Co2VO4 (space group No. 8) by r2SCAN+U -> net spin moment 0.57 μ_B/atom [experimental value: Co2VO4 (spinel, Fd-3m): saturation moment per atom = 0.03 μB (4.2 K)]
Sc3Ni2Al4 (space group P-6) by r2SCAN -> net spin moment 0.00 μ_B/atom
La2TiVO6 (space group No. 148) by r2SCAN -> maximum on-site magnetic moment 1.86 μB, Js 0.00 T, energy change from FM to the most stable non-FM ordering -41.3 meV per magnetic atom
Mn2WO6 (space group No. 182) by r2SCAN+rVV10 -> net spin moment 0.22 μ_B/atom
LaRuSiH (space group No. 129) by r2SCAN -> volume per atom 17.1 Å³ per atom
LiVBO4 (space group No. 63) by r2SCAN+U -> ρ 3.79 g/cm3, formation energy ΔEcp relative to the most competing phases 71 meV per atom
AsF3 (space group No. 173) by r2SCAN+D4 -> formation energy from the elements -2.27 eV/atom
glaserite-type Rb3NaRu2O8 by r2SCAN -> ρ 4.03 g/cm3, formation energy ΔEcp relative to the most competing phases 1 meV per atom, crystal binding energy relative to isolated atoms 4.23 eV/atom
NiNbO3F (space group No. 9) by r2SCAN+U -> maximum on-site magnetic moment 1.71 μB, Js 0.00 T, energy change from FM to the most stable non-FM ordering -3 meV per magnetic atom
Ti3BC (space group No. 166) by r2SCAN -> volume per atom 12.3 Å³ per atom
VBr2 (space group P-3m1) by r2SCAN+rVV10 -> volume per atom 25.1 Å³ per atom
KSrCl3 (space group No. 148) by r2SCAN+rVV10 -> ρ 2.35 g/cm3, formation energy ΔEcp relative to the most competing phases 56 meV per atom, crystal binding energy relative to isolated atoms 3.99 eV/atom
HgCr2Se4 (space group Imma) by r2SCAN -> formation energy from the elements -0.64 eV/atom
Li3In2 (space group R-3m) by PBE -> calculated bandgap energy 0.00 eV
CsSnICl2 (space group No. 8) by HSE06 -> volume per atom 43.0 Å³ per atom
LiCuMn3Se4 (space group No. 49) by r2SCAN -> maximum on-site magnetic moment 4.11 μB, Js 0.00 T, energy change from FM to the most stable non-FM ordering -322 meV per magnetic atom
Fe4Mo3O13 (space group No. 1) by r2SCAN+U -> maximum on-site magnetic moment 3.32 μB, Js 0.19 T, energy change from FM to the most stable non-FM ordering -10 meV per magnetic atom
CuSbSe2 (space group No. 164) by r2SCAN+rVV10 -> formation energy from the elements -0.12 eV/atom [experimental value: CuSbSe2 (Pnma): formation enthalpy = -98.49 kJ/mol (powder, 298 K, EMF)]
Lu2Hf4O11 (space group Cm), no spin by r2SCANh -> calculated bandgap energy 5.72 eV
MgC2O4 (space group No. 14) by r2SCAN+rVV10 -> ρ 2.70 g/cm3, formation energy ΔEcp relative to the most competing phases 96 meV per atom, crystal binding energy relative to isolated atoms 5.91 eV/atom
cubic perovskite SrCrO3 by r2SCAN -> volume per atom 11.1 Å³ per atom
Li2CuBr4 (space group No. 12) by r2SCAN -> formation energy from the elements -1.16 eV/atom
Sr3ZnRhO6 (space group No. 167) by r2SCAN -> ΔE for O2 release 3.73 eV per molecule, mass of O2 liberated in step 1 per unit mass of starting material 3.0 %
Ga2Se2S (space group No. 44) by r2SCAN+D4 -> net spin moment 0.00 μ_B/atom
AlSeI (space group Pmn21) by PBE -> net spin moment 0.00 μ_B/atom
AgBiS2 (space group No. 227) by r2SCAN -> net spin moment 0.00 μ_B/atom
NaHfTaWO8 (space group No. 82) by HSE06 -> calculated min. direct gap 4.73 eV
Fe(OH)2F (space group Cc) by r2SCAN -> ρ 3.38 g/cm3, formation energy ΔEcp relative to the most competing phases 25 meV per atom
TcAl2 (space group No. 63) by r2SCAN -> formation energy from the elements -0.52 eV/atom
ZrOsGe (space group No. 189) by r2SCAN -> net spin moment 0.00 μ_B/atom
Ba2Bi2O5 (space group No. 14) by r2SCAN -> calculated min. direct gap 2.41 eV
Li4SrAs2 (space group R-3m) by r2SCAN -> formation energy from the elements -1.00 eV/atom